Computed values

Within DFT-PBE, Ru3CoAl6 [P3m1] (-0.5% uniaxial strain along [1-100]) is found to have a near-Fermi-level density of states (DOS, window half-width ≈ 0.2 eV) of 0.504 states/eV per atom. Within DFT-PBE, silicon carbide (SiC) [Pmma] is found to have a near-Fermi-level density of states (DOS, window half-width ≈ 0.2 eV) of 0.187 states/eV per atom. ω-titanium (at 6 GPa) was studied in DFT-PBE, where its near-Fermi-level density of states (DOS, window half-width ≈ 0.2 eV) equals 0.955 states/eV per atom, its free-carrier plasma energy averaged over all directions equals 3.323 eV, its ħω_p,ab equals 3.291 eV, its intraband plasma frequency ω_p (E ∥ c) equals 3.386 eV, its bulk resistivity × MFP, directional mean equals 13.47 10⁻¹⁶ Ω m² and its resistivity–mean free path product in the basal plane equals 13.19 10⁻¹⁶ Ω m². When Ti (P63/mmc) at ambient pressure is measured, the plasma energy is 2.52 eV (Drude fit by eye to infrared optical constants). A freestanding sheet of Hf2VSe6 (+2.4% biaxial strain in its plane) was studied in WC, where its near-Fermi-level density of states (DOS, window half-width ≈ 0.2 eV) equals 0.546 states/eV per atom, its spin polarization P close to the Fermi level equals 86.36 % and its max. atomic spin moment m_s equals 1.181 μ_B. Within DFT-PBEsol, NiPd [R-3m] (on the lattice of NiFe) is found to have a near-Fermi-level density of states (DOS, window half-width ≈ 0.2 eV) of 1.439 states/eV per atom, a mean Fermi velocity ⟨v_F⟩ of 3.093 10⁵ m/s, a spin polarization P close to the Fermi level of -57.24 % and a max. atomic spin moment m_s of 0.698 μ_B. Within DFT-PBE, PtNiGeSi [Pm] (+2.4% biaxial strain in the (001) plane) is found to have a near-Fermi-level density of states (DOS, window half-width ≈ 0.2 eV) of 0.336 states/eV per atom, an E_strained − E_unstrained of 10.76 meV/atom and a ⟨σ_∥⟩ (tension positive) of 4.810 GPa. Na2F3 [R-3c] was studied in DFT-r2SCAN, where its near-Fermi-level density of states (DOS, window half-width ≈ 0.2 eV) equals 1.825 states/eV per atom. NbPBr [P3m1] was studied in DFT (LDA), where its near-Fermi-level density of states (DOS, window half-width ≈ 0.2 eV) equals 0.837 states/eV per atom. Within PBEsol+SOC, Pd2SeTe [P-6m2] (+2% biaxial strain in the (11-20) plane) is found to have a near-Fermi-level density of states (DOS, window half-width ≈ 0.2 eV) of 0.537 states/eV per atom. Within DFT-PBEsol, Ta3Al2C3Si2 [R3m] (+1.5% biaxial strain in the (10-10) plane, other dimensions held) is found to have a near-Fermi-level density of states (DOS, window half-width ≈ 0.2 eV) of 0.237 states/eV per atom, an E_strained − E_unstrained of 7.827 meV/atom and a ⟨σ_∥⟩ (tension positive) of 6.561 GPa. SeMoS6 [P4/mmm] (at 4 GPa) was studied in vdW-DF-C09 (remark: doubtful), where its near-Fermi-level density of states (DOS, window half-width ≈ 0.2 eV) equals 0.644 states/eV per atom. TaWCSi [R3m] (on the lattice of TaNbCSi) was studied in DFT-PBEsol, where its near-Fermi-level density of states (DOS, window half-width ≈ 0.2 eV) equals 0.721 states/eV per atom and its mean Fermi velocity ⟨v_F⟩ equals 4.099 10⁵ m/s. Within rVV10, CrNbS4 [P-6m2] (+2.4% biaxial strain in the (0001) plane, other dimensions held) (remark: doubtful) is found to have a near-Fermi-level density of states (DOS, window half-width ≈ 0.2 eV) of 0.622 states/eV per atom, an E_strained − E_unstrained of 14.57 meV/atom and a ⟨σ_∥⟩ (tension positive) of 4.968 GPa. CaCu5-type YCu5 [P6/mmm] (-1.5% biaxial strain in the (0001) plane) was studied in DFT-PBEsol (remark: doubtful: the average over energy may be far from the value at the Fermi level itself, and can even change the other way), where its near-Fermi-level density of states (DOS, window half-width ≈ 0.2 eV) equals 0.522 states/eV per atom. A sheet of TaWTe4 was studied in DFT-PBE, where its near-Fermi-level density of states (DOS, window half-width ≈ 0.2 eV) equals 0.659 states/eV per atom. Within GFN1-xTB (tight binding), a sheet of ZrTiSe4 (+0.5% biaxial strain in its plane) is found to have a near-Fermi-level density of states (DOS, window half-width ≈ 0.2 eV) of 0.579 states/eV per atom, an E_strained − E_unstrained of 0.322 meV/atom and an average in-plane stress (tensile positive) of 0.210 N/m. Within DFT-PBE, AuCu3Ge4 [P2/m] is found to have a near-Fermi-level density of states (DOS, window half-width ≈ 0.2 eV) of 0.347 states/eV per atom. Within DFT-PBEsol, NiMn2Zn [P4/mmm] is found to have a near-Fermi-level density of states (DOS, window half-width ≈ 0.2 eV) of 0.587 states/eV per atom, a mean Fermi velocity ⟨v_F⟩ of 2.925 10⁵ m/s, a spin polarization P close to the Fermi level of -44.53 %, a G_Hill of 63.15 GPa, a modulus of elasticity (Hill average) of 165.8 GPa and an elastic stiffness coefficient c11 of 284.4 GPa. CoCu [P-6m2] was studied in DFT-PBEsol, where its near-Fermi-level density of states (DOS, window half-width ≈ 0.2 eV) equals 1.036 states/eV per atom, its mean Fermi velocity ⟨v_F⟩ equals 3.087 10⁵ m/s, its spin polarization P close to the Fermi level equals -65.65 % and its max. atomic spin moment m_s equals 1.563 μ_B. Within DFT-PBEsol, Li2FeTe2 [P-4m2] (remark: not the ground state) is found to have a near-Fermi-level density of states (DOS, window half-width ≈ 0.2 eV) of 0.891 states/eV per atom, a spin polarization P close to the Fermi level of -85.08 % and a max. atomic spin moment m_s of 3.222 μ_B. hexagonal GaTe [P63/mmc] was studied in PBEsol+D3(BJ), where its near-Fermi-level density of states (DOS, window half-width ≈ 0.2 eV) equals 0.038 states/eV per atom. Within DFT-PBE, NbSi3C2Ge2 [P3m1] (at 15 GPa) is found to have a near-Fermi-level density of states (DOS, window half-width ≈ 0.2 eV) of 0.243 states/eV per atom. In2SbBi [P4mm] (+2.4% biaxial strain in the (110) plane) was studied in LDA (VWN) (remark: doubtful), where its near-Fermi-level density of states (DOS, window half-width ≈ 0.2 eV) equals 0.316 states/eV per atom. Within DFT-r2SCAN, LiLaBi2 [P4/nmm] (+0.75% uniaxial strain along [110]) (remark: doubtful) is found to have a near-Fermi-level density of states (DOS, window half-width ≈ 0.2 eV) of 0.227 states/eV per atom and an E_strained − E_unstrained of 0.533 meV/atom. Au3Cu3Sn2 [Amm2] was studied in DFT-PBE, where its near-Fermi-level density of states (DOS, window half-width ≈ 0.2 eV) equals 0.265 states/eV per atom. Mo3Ru5 [Pmm2] (+3% biaxial strain in the (001) plane) was studied in DFT-PBE, where its near-Fermi-level density of states (DOS, window half-width ≈ 0.2 eV) equals 1.092 states/eV per atom, its E_strained − E_unstrained equals 37.12 meV/atom and its ⟨σ_∥⟩ (tension positive) equals 13.37 GPa. NbTiSiGe [Pmmm] was studied in DFT-PBE, where its near-Fermi-level density of states (DOS, window half-width ≈ 0.2 eV) equals 0.606 states/eV per atom and its mean Fermi velocity ⟨v_F⟩ equals 4.621 10⁵ m/s. Ca2Hg3Sn [R-3m] was studied in PBE+D3(BJ) (remark: doubtful: the k-mesh, or the interpolation on it, may be too coarse), where its near-Fermi-level density of states (DOS, window half-width ≈ 0.2 eV) equals 0.478 states/eV per atom. Within optB88-vdW, Ti2VCN2 [P-3m1] (-0.8% uniaxial strain along [0001]) (remark: doubtful) is found to have a near-Fermi-level density of states (DOS, window half-width ≈ 0.2 eV) of 0.472 states/eV per atom. Within DFT-PBE, Fe3CoPdNi [Amm2] is found to have a near-Fermi-level density of states (DOS, window half-width ≈ 0.2 eV) of 0.869 states/eV per atom, a spin polarization P close to the Fermi level of -66.04 % and a max. atomic spin moment m_s of 2.852 μ_B. Within SCAN, Ru2PtNi [P3m1] is found to have a near-Fermi-level density of states (DOS, window half-width ≈ 0.2 eV) of 1.206 states/eV per atom and a mean Fermi velocity ⟨v_F⟩ of 3.351 10⁵ m/s. Within RPBE, SrNbBiS6 [P312] is found to have a near-Fermi-level density of states (DOS, window half-width ≈ 0.2 eV) of 0.440 states/eV per atom.